Calculated properties

r2SCAN run on Na6MgCl8 (space group Fm-3m) finished: volume = 23.1 Å³ per atom
r2SCAN run on GdFeCo (space group Imma) finished: volume = 16.4 Å³ per atom
r2SCAN run on V4P7 (space group P-42m) finished: volume = 13.4 Å³ per atom
r2SCAN run on Rb4Zn6Ga4SnSb12 (space group I-43m) finished: volume = 28.6 Å³ per atom
optB86b-vdW run on Rb2O (space group P-3m1) finished: volume = 29.0 Å³ per atom [experiment: Rb2O (Fm-3m): volume 25.52 Å³/atom (diffraction)]
r²SCAN+rVV10 run on Ag2GaAlTe4 (space group I-42m) finished: volume = 30.2 Å³ per atom
r2SCAN run on Sc3TiB8 (space group P6/mmm) finished: volume = 9.6 Å³ per atom
r2SCAN run on MgNi2Sc7ON7H2 (space group Pmmm) finished: volume = 10.4 Å³ per atom